Simulation summary

Q: What does EAM (force field) give for trigonal TaAl (space group P-3m1) (remark: without LO-TO splitting)?
A: The highest phonon wavenumber at q = 0 (without LO–TO splitting) is 219 cm^-1.

Q: What does DFT (PBEsol) give for L10 PtZn (at 2.5 GPa) (remark: without LO-TO splitting)?
A: The highest phonon wavenumber at q = 0 (without LO–TO splitting) is 213 cm^-1.

Q: What does PBE+D3(BJ) give for tetragonal BGaP₂ (space group P-4m2) (remark: without LO-TO splitting)?
A: The highest phonon wavenumber at q = 0 (without LO–TO splitting) is 691 cm^-1.

Q: What does DFT (PBEsol) give for wurtzite zinc sulfide (space group P6₃mc) (remark: without LO-TO splitting)?
A: The highest phonon wavenumber at q = 0 (without LO–TO splitting) is 337 cm^-1.
When ZnS (F-43m) is measured, the highest zone-centre phonon is 277 cm⁻¹ (Raman scattering at room temperature).

Task: estimate the PET-OMAD-S (machine-learned potential) result for cubic WGe₂Ru (space group Fm-3m) (remark: without LO-TO splitting).
Answer: highest phonon wavenumber at q = 0 (without LO–TO splitting) 208 cm^-1

Q: What does PET-OMAD-S (machine-learned potential) give for trigonal CdZnS₂ (space group P3m1) (remark: without LO-TO splitting)?
A: The highest phonon wavenumber at q = 0 (without LO–TO splitting) is 322 cm^-1.

Task: estimate the DFT (PBEsol) result for hexagonal W₂NbC₃ (space group P-6m2) (remark: without LO-TO splitting).
Answer: highest phonon wavenumber at q = 0 (without LO–TO splitting) 721 cm^-1

Q: What does DFT (PBEsol) give for Pd3Pb (space group Pm-3m) (remark: without LO-TO splitting)?
A: The highest phonon wavenumber at q = 0 (without LO–TO splitting) is 185 cm^-1.